{"compound": "GeSiO4", "space_group": "Cmmm", "system": "+2% biaxial strain in the (001) plane", "method": "r2SCAN", "volume per atom [Å³/atom]": 8.8}
{"compound": "orthorhombic Hf3TiZr4N2", "space_group": "Fmmm, #69", "method": "r2SCAN", "volume per atom [Å³/atom]": 18.0}
{"compound": "ZrAg2In", "space_group": "F-43m", "method": "LDA", "volume per atom [Å³/atom]": 18.3}
{"compound": "FeIrCu2", "space_group": "P4mm", "method": "PET-OMat-S (machine-learned potential)", "remark": "not the ground state", "volume per atom [Å³/atom]": 12.3}
{"compound": "monoclinic Cs5F4I", "space_group": "C2/m, #12", "method": "HSE06", "volume per atom [Å³/atom]": 35.4}
{"compound": "wurtzite BAs", "system": "at a pressure of 4 GPa", "method": "GFN1-xTB (tight binding)", "volume per atom [Å³/atom]": 12.8, "measured": "BAs (F-43m) at ambient pressure: volume 13.63 Å³/atom (diffraction)"}
{"compound": "tetragonal PbHg4Se4Te", "space_group": "I-4m2, #119", "method": "HISS", "volume per atom [Å³/atom]": 32.0}
{"compound": "Mg2Si", "space_group": "Fm-3m", "system": "-1.5% biaxial strain in the (110) plane", "method": "B3LYP", "volume per atom [Å³/atom]": 20.9, "measured": "unstrained Mg2Si (Fm-3m): volume 21.34 Å³/atom (diffraction)"}
{"compound": "BeHg3Te4", "space_group": "I-42m", "method": "PET-OMat-S (machine-learned potential)", "volume per atom [Å³/atom]": 32.7}
{"compound": "tetragonal Rh4Fe", "space_group": "I4/m, #87", "method": "MACE-MPA-0 (machine-learned potential)", "remark": "not the ground state", "volume per atom [Å³/atom]": 13.8}
{"compound": "hexagonal RbYS2", "space_group": "P6_3/mmc, #194", "system": "biaxially strained by +0.75% in the (10-10) plane", "method": "r2SCAN50+SOC", "volume per atom [Å³/atom]": 27.3, "measured": "unstrained RbYS2 (R-3m): volume 26.95 Å³/atom (302 K, diffraction)"}
{"compound": "monoclinic Pb3CdS4", "space_group": "C2/m, #12", "method": "HSE06", "volume per atom [Å³/atom]": 25.0}
{"compound": "Sc6CoO12", "space_group": "R-3", "method": "HSE06", "volume per atom [Å³/atom]": 11.0}
{"compound": "cubic Na3Sb", "system": "uniaxially strained by -1% along [001]", "method": "TPSS", "volume per atom [Å³/atom]": 26.6, "measured": "unstrained Na3Sb (P63/mmc): volume 29.48 Å³/atom (diffraction)"}
{"compound": "rhombohedral IrB4", "space_group": "R-3m, #166", "method": "PBEsol", "volume per atom [Å³/atom]": 8.3}
{"compound": "CuZn2BS4", "space_group": "I-4", "method": "vdW-DF-cx+U", "volume per atom [Å³/atom]": 16.2}